Calculated properties

Formula  Symmetry  System  Theory  Remark  Result  lab value
Pb3GeTeSe3  Cm  Cl substituting for Se (6-fold site), 16.7% Cl  DFT (PBE)  -  c 6.176 Å; ⟨d_NN⟩ (dopant site, 6-fold coordination) 3.210 Å; lattice volume change on a per-atom basis 0.660 %  -
beta-BiI  C2/m  Sn substituting for Bi (5-fold site), 1 in 12  PBE+D3  doubtful  total magnetization of the cell 0.500 Bohr magnetons; maximum site-projected spin moment 0.217 Bohr magnetons  -
Zr2Ni2In  P4/mbm  -  DFT (PBE)  -  density of states within about 0.2 eV of the Fermi energy 0.664 states/eV per atom  -
WMoAl10  P312  -  DFT (PBE)  -  density of states within about 0.4 eV of the Fermi energy 0.190 states/eV per atom  -
In3P2As(11-20)  No. 156  t_film = 4.2 Å  DFT-LDA  -  ⟨d_NN⟩ 2.484 Å; z_max − z_min of the slab's atomic positions 2.797 Å; shortest interatomic distance 2.462 Å  -
In2AlAs3  P3m1  (11-20) surface, 8.4 Å film  HSE06@PBE  -  computed bandgap 1.73 eV  -
ordered HgS0.2Se0.4Te0.4(11-20)  No. 160  t_film = 4.4 Å  DFT (PBE)  -  CBM depth below vacuum 3.69 eV  -
titanium dioxide  No. 152  -  DFT-LDA  -  V/N 19.1 A^3/atom  TiO2 (P42/mnm): volume 10.38 Å³/atom (diffraction)
SnSi3C4  P3m1  As substituting for C (site 1 of 4), under -1.5% of biaxial strain in the (0001) plane (on the ordered crystal's own axes), 1 in 16  r2SCAN meta-GGA  -  substitutional energy 3.81 eV  -
Ga2Al4SbPAs4  No. 21  -  r2SCAN meta-GGA  doubtful: it includes the strain energy of another functional's geometry  enthalpy of mixing ΔH_mix from the I-4m2 end members GaAl2PAs2 and GaAl2SbAs2 4.057 meV atom⁻¹  -
RhPtNiAl3  No. 5  gold dopant on a nickel site, 1 of 4 replaced  DFT (PBE)  -  density of states within about 0.4 eV of the Fermi energy 0.420 states/eV per atom  -
hcp aluminum  No. 194  substitutional cadmium, 1 of 48 replaced  PBE+D3(BJ)  doubtful  density of states within about 0.4 eV of the Fermi energy 0.381 states/eV per atom  -
CaHfIrZn(110)  No. 216  t_film = 9.4 Å  DFT (PBE)  -  density of states within about 0.2 eV of the Fermi energy 0.901 states/eV per atom  -
InAlPAs  R3m  (11-20) surface, 4.1 Å film  HSE06 hybrid DFT  -  computed E_g^dir 2.787 eV  -
ordered Sn0.25Si0.25Ge0.5  No. 122  -  r2SCAN meta-GGA  -  enthalpy of formation 0.04 eV atom⁻¹  -
ilmenite-type LiTaO3  R-3  neutral Li vacancy, 40-atom cell, from the pure elements  DFT (PBEsol)  -  energy of formation 5.59 eV  -
HfTaC2(11-20)  No. 166  t_film = 8.0 Å  r2SCAN meta-GGA  -  electron work function 3.62 eV  -
ordered W0.25Mo0.75SSe  No. 156  neutral selenium vacancy (site 3 of 4), 36-atom supercell  PBE+D3(BJ)  -  average nearest-neighbor outward relaxation at the defect site -0.058 Å; largest host-atom relaxation distance 0.066 Å  -
orthorhombic tungsten diphosphide(010)  -  t_film = 22.4 Å  PET-OMAD-S (machine-learned potential)  -  E_surf 1.46 J/m2  -
WVS4  No. 187  phosphorus dopant on a sulfur site (next to 3 V), 25% P doping  DFT-LDA  -  density of states within about 0.4 eV of the Fermi energy 0.567 states/eV per atom; total magnetization of the cell 0.000 Bohr magnetons; maximum site-projected spin moment 0.000 Bohr magnetons  -
CoZnAsBr(11-20)  No. 160  t_film = 3.5 Å  DFT (PBEsol)  -  density of states within about 0.2 eV of the Fermi energy 0.604 states/eV per atom  -
ordered Ga0.5Al0.5Sb0.5As0.5(11-20)  No. 160  t_film = 4.2 Å  r2SCAN meta-GGA  -  CBM depth below vacuum 3.63 eV  -
FeNiCu(11-20)  No. 156  t_film = 6.2 Å  DFT (PBEsol)  -  electron work function 4.45 eV  -
β-bismuth oxide(001)  -  t_film = 5.5 Å  optB88-vdW  -  valence band maximum below the vacuum level 6.73 eV  -
W3S4Se2  No. 8  2D slab, 1L  PBE+D3(BJ)  -  ⟨d_NN⟩ 2.436 Å; thickness excluding van der Waals radii 3.322 Å; lattice parameter along the a axis 3.201 Å; b 16.61 Å  -
ordered Hf0.5Ti0.5Si  No. 26  -  r2SCAN+SOC  doubtful: it includes the strain energy of another functional's geometry  enthalpy of formation -0.80 eV atom⁻¹  -
ordered Al1.5Ga0.5O3  No. 146  zinc dopant on an aluminum site (site 2 of 3), 1 of 12 replaced  vdW-DF-cx  -  total magnetization of the cell 1 Bohr magnetons; maximum site-projected spin moment 0.104 Bohr magnetons  -
2H-silicon carbide  -  -  r2SCAN meta-GGA  -  enthalpy of formation -0.36 eV atom⁻¹  SiC (phase not stated): formation enthalpy -65.3 kJ/mol (298 K)
PdNiSi2  No. 31  -  SevenNet-l3i5 (machine-learned potential)  without LO-TO splitting  highest optical phonon frequency at Γ 367 cm⁻¹  -
AlB5As6  No. 6  neutral boron vacancy (site 4 of 5), 24-atom supercell  DFT (PBEsol)  -  average nearest-neighbor outward relaxation at the defect site -0.037 Å; largest host-atom relaxation distance 0.122 Å  -
tetragonal hafnium oxide(100)  -  t_film = 7.2 Å  revPBE  -  computed E_g^dir 3.940 eV  bulk HfO2 (monoclinic, P21/c): smallest direct gap 5.61 eV (powder, 300 K, diffuse reflectance)
silicon nitride  -  thin film exposing the (0001) face, ca. 7 Å thick, outermost nitrogen exchanged for arsenic  HSE06@PBE  -  computed E_g^dir 2.046 eV  -